triclinic AlAsSSe3 [P1] | TASK (remark: doubtful) | m_h* (harmonic average over directions) 1.310 mₑ
monoclinic Ca2CuF8 [C2/m] | HSE12 | magnetic moment per atom 0.09 μB per atom
rhombohedral Y2CoTiO6 [R-3] | r2SCAN-L (remark: doubtful: it includes the strain energy of another functional's geometry) | ΔH_f -3.00 eV atom⁻¹
Ni2B [I4/mcm], +1% uniaxial strain along [001] | r²SCAN | lattice constant a 4.916 Å | unit-cell parameter c 4.256 Å | density 8.280 g cm⁻³ | mean distance to the closest neighbouring atom 2.113 Å | shortest center-to-vertex distance in the Ni coordination polyhedron 2.113 Å | longest Ni–X distance (X = first-shell neighbor) 2.704 Å; vs experiment: unstrained Ni2B (CuAl2 type (C16), I4/mcm): a = 4.98, c = 4.24 Å; unstrained Ni2B (I4/mcm): density = 8.03 g/cm³ (X-ray)
tetragonal ordered Mg0.25Zn0.75Se [P-4m2] | PET-OMat-S (machine-learned potential) | ΔH_f -0.84 eV atom⁻¹
monoclinic Ca2Sc3Se6 [C2/m] | DFT-LDA (remark: doubtful: it includes the strain energy of another functional's geometry) | ΔH_f -1.87 eV atom⁻¹
orthorhombic TiOCl [Pmmn], -2.25% uniaxial strain along [010], other dimensions held | rev-vdW-DF2 | theoretical E_g 0.00 eV; vs experiment: unstrained TiOCl (orthorhombic FeOCl type, Pmmn): band gap = 2.0 eV (optical spectroscopy)
C6H18Cr2N12 [R-3], at 4 GPa | TASK | magnetic moment per atom 0.16 μB per atom